HSE06 predicts that MgTiO3 [I4/mcm] (on the lattice of MgHfO3) has a calculated band gap of 3.38 eV. Experimentally, unstrained MgTiO3 (geikielite, R-3) has a band gap of 3.7 eV.

optB88-vdW predicts that diamond (C) has a calculated band gap of 4.32 eV. When C (Fd-3m) is measured, the band gap is 5.5 eV (diamond, bulk).

HSE06@PBE gives hexagonal Ca3SSe2 [P-6m2] a calculated band gap of 3.03 eV.

HSE06@PBE predicts that rhombohedral ordered Cs0.75Rb0.25Cl0.25I0.75 [R-3m] (+2% biaxial strain in the (10-10) plane) has a calculated band gap of 4.64 eV.

PBE predicts that rhombohedral YTlO3 [R32] (on the lattice of YInO3) has a calculated band gap of 1.26 eV.

LDA gives rhombohedral ScTe2Sb3Se [R3m] (-1% biaxial strain in the (10-10) plane) a calculated band gap of 0.00 eV.

GW (G0W0@PBE) predicts that alpha-NaOH [Cmcm] (+3% biaxial strain in the (001) plane) has a calculated band gap of 5.68 eV.

GW (G0W0@PBE) predicts that LiF [Fm-3m] has a calculated band gap of 13.74 eV. As measured, LiF (Fm-3m) has a band gap of 14.0 eV.

PBEsol predicts that cubic CsCl [Pm-3m] (-1.5% biaxial strain in the (110) plane) has a calculated band gap of 5.04 eV. In the lab, unstrained CsCl (Pm-3m) shows a band gap of 8.3 eV.

PBEsol0 predicts that Ca2ZrSnO6 [I4/m] has a calculated band gap of 6.34 eV.

mBJ predicts that Co3O4 [Fd-3m] has a calculated band gap of 0.00 eV.

PBEsol predicts that monoclinic CsSc3Au2Te6 [C2/m] (-0.75% uniaxial strain along [010]) has a calculated band gap of 0.00 eV.